Calculated properties

DFT (PBE) run on GdScO3 [No. 25] finished: magnetic moment = 1.4 μB/atom
DFT (r2SCAN) run on Ba3TiV2O9 [No. 164] finished: magnetic moment = 0.1 μB/atom
DFT (PBEsol) run on ordered EuCd0.5Zn0.5 [No. 123], pressurized to 3 GPa finished: magnetic moment = 3.5 μB/atom
DFT (PBE) run on CoPt2Cu [No. 10] finished: magnetic moment = 0.6 μB/atom
BLYP run on Co3Cu [No. 187] finished: magnetic moment = 1.2 μB/atom
DFT (r2SCAN) run on CaV2Si2O8 [No. 165] finished: magnetic moment = 0.3 μB/atom
DFT (PBE) run on MnSnS3 [No. 146] finished: magnetic moment = 0.6 μB/atom
DFT-LDA run on Fe2PtCo [No. 65] finished: magnetic moment = 1.8 μB/atom
hybrid DFT (HSE06) run on B2 TiAu [No. 221] finished: magnetic moment = 0.8 μB/atom
DFT-LDA run on NiFe [No. 25] finished: magnetic moment = 1.5 μB/atom [experimental value: Fe0.5Ni0.5 (alloy, Fm-3m): saturation moment per atom 1.69 μB (experimental value quoted from Swartzendruber et al.)]
PBE+D3(BJ) run on Mo3ReS4Se4 [No. 187], under biaxial strain of +2% in the (0001) plane finished: magnetic moment = 0.0 μB/atom
DFT (PBEsol) run on EuBi3 [No. 123], under biaxial strain of +0.75% in the (001) plane finished: magnetic moment = 0.0 μB/atom
DFT (PBE) run on AgDyS2 [R-3m] finished: magnetic moment = 1.2 μB/atom
DFT (PBEsol) run on Mn3Pt [Pm-3m] (remark: not the ground state) finished: magnetic moment = 0.4 μB/atom
DFT-LDA run on FeNbO4 [No. 65], alternating spin-up and spin-down (110) planes finished: magnetic moment = 0.0 μB/atom
DFT (r2SCAN) run on VReSe4 [P-6m2], on the lattice of MoReSe4 finished: magnetic moment = 0.3 μB/atom
DFT (PBEsol) run on spinel-type Fe2AlO4 finished: magnetic moment = 1.3 μB/atom
DFT (r2SCAN) run on RbAgMnF6 [No. 74] finished: magnetic moment = 0.4 μB/atom
DFT-LDA run on LaMn3Si2 [No. 191], alternating spin-up and spin-down (0001) planes finished: magnetic moment = 0.0 μB/atom
r2SCAN+rVV10 run on PtFe [No. 221] (remark: not the ground state) finished: magnetic moment = 1.8 μB/atom [experimental value: PtFe (P4/mmm): saturation moment per atom 1.7 μB (magnetization)]
DFT (PBE) run on PtNi3 [No. 10], pressurized to 12 GPa finished: magnetic moment = 0.5 μB/atom [experimental value: Ni0.75Pt0.25 (alloy) at ambient pressure: saturation moment per atom 0.44 μB]
PW91 run on CuZn2O3 [No. 44] finished: magnetic moment = 0.0 μB/atom
DFT (PBE) run on NiSnNb2O8 [No. 12], under biaxial strain of +1% in the (001) plane finished: magnetic moment = 0.2 μB/atom
PBE+U run on BaNi2As2O8 [No. 148] finished: magnetic moment = 0.0 μB/atom
rev-vdW-DF2 run on CdI2-type FeBr2 [P-3m1], -1% uniaxial strain along [11-20] finished: magnetic moment = 1.3 μB/atom [experimental value: unstrained FeBr2 (P-3m1): saturation moment per atom 1.416 μB (in a saturating field, 4.2 K, magnetization above the metamagnetic transition at 3.15 T)]
DFT (PBEsol) run on TiVO4 [No. 113], uniaxially strained by -2% along [001] finished: magnetic moment = 0.2 μB/atom
DFT (r2SCAN) run on ScLaBiFeO6 [No. 146] (remark: not the ground state) finished: magnetic moment = 0.5 μB/atom
SCAN run on CrMn5GaGe [No. 38] (remark: doubtful) finished: magnetic moment = 1.0 μB/atom
optB86b-vdW run on Sr2ScReO6 [No. 225], under biaxial strain of +0.75% in the (001) plane (remark: doubtful) finished: magnetic moment = 0.1 μB/atom
RPBE run on bcc Ni finished: magnetic moment = 0.6 μB/atom [experimental value: Ni (bcc, Im-3m): saturation moment per atom 0.52 μB (film, grown on GaAs(100), thickness up to 3.5 nm)]
revPBE run on RhCo3 [Cmmm] finished: magnetic moment = 1.5 μB/atom
DFT-LDA run on Bh CoPt [P-6m2] finished: magnetic moment = 1.1 μB/atom [experimental value: CoPt (tetragonal, P4/mmm): saturation moment per atom 1.18 μB]